Q: What does DFT-r2SCAN give for NaAg2Cl3 (I4/mmm, No. 139)?
A: The volume per atom is 22 A^3/atom.

Task: estimate the DFT-r2SCAN result for BaIn2 (Imma, No. 74).
Answer: volume per atom 33 A^3/atom

Task: estimate the DFT-r2SCAN result for Ba2Mg (I4/mcm).
Answer: volume per atom 53 A^3/atom

Task: estimate the r2SCAN+D4 result for Br2O (dibromine oxide) (Pna2_1, No. 33).
Answer: volume per atom 24 A^3/atom

Q: What does DFT-r2SCAN give for Hf2Zr3Si3B (P6_3/mcm, No. 193)?
A: The volume per atom is 17 A^3/atom.

Q: What does DFT-r2SCAN give for YNi2SiP (I4mm, No. 107)?
A: The volume per atom is 14 A^3/atom.

Task: estimate the DFT-PBE result for KRhSeS (P3m1, No. 156).
Answer: volume per atom 22 A^3/atom

Q: What does r2SCAN+rVV10 give for PbTmBiS4 (Pnma, No. 62)?
A: The volume per atom is 25 A^3/atom.

Q: What does DFT-PBEsol give for Pt4SiH2 (P4/mmm, No. 123)?
A: The volume per atom is 13 A^3/atom.

Task: estimate the DFT-r2SCAN result for Mg2TiGeO6 (R3, No. 146).
Answer: volume per atom 10 A^3/atom

Task: estimate the DFT-r2SCAN result for BaMn2Bi2 (P-3m1, No. 164).
Answer: volume per atom 32 A^3/atom

Measurements on TlCl (Pm-3m) find a volume of 29.68 Å³/atom (diffraction).
Q: What does optB86b-vdW give for TlCl (Cmcm)?
A: The volume per atom is 30 A^3/atom.

Task: estimate the DFT-r2SCAN result for Ca2Pt (Fm-3m, No. 225).
Answer: volume per atom 28 A^3/atom

In the lab, NaAuTe (P63/mmc) shows a volume of 25.54 Å³/atom (diffraction).
Task: estimate the r2SCAN+rVV10 result for NaAuTe (Pmma, No. 51).
Answer: volume per atom 28 A^3/atom

Q: What does DFT-r2SCAN give for LiAlBr4 (P21/m)?
A: The volume per atom is 30 A^3/atom.

Q: What does DFT-PBEsol give for AcCuSi3 (I4mm, No. 107)?
A: The volume per atom is 18 A^3/atom.

Task: estimate the DFT-r2SCAN result for LiSn2 (I41/amd).
Answer: volume per atom 24 A^3/atom

Q: What does DFT-r2SCAN give for LiZn3 (Cmcm, No. 63)?
A: The volume per atom is 14 A^3/atom.

Task: estimate the rev-vdW-DF2 result for NaHSe (sodium hydroselenide) (P2_1/m, No. 11).
Answer: volume per atom 19 A^3/atom

Measurements on SrAg2 (Imma) find a volume of 25.57 Å³/atom (diffraction).
Q: What does DFT-r2SCAN give for SrAg2 (P6/mmm, No. 191)?
A: The volume per atom is 27 A^3/atom.

Q: What does DFT-HSE06 give for Na2Ca3AuSb3 (Amm2, No. 38)?
A: The volume per atom is 27 A^3/atom.

Measurements on Nb2Se3 (P21/m) find a volume of 20.02 Å³/atom (diffraction).
Q: What does r2SCAN+rVV10 give for Nb2Se3 (P2_1/m, No. 11)?
A: The volume per atom is 20 A^3/atom.

Task: estimate the r2SCAN+rVV10 result for Zn(NH3)CN2 (P2_12_12_1, No. 19).
Answer: volume per atom 10 A^3/atom

In experiments on K2NaCrF6 (Fm-3m), the volume is 14.17 Å³/atom (293 K, diffraction).
Task: estimate the r2SCAN+U result for elpasolite K2NaCrF6.
Answer: volume per atom 14 A^3/atom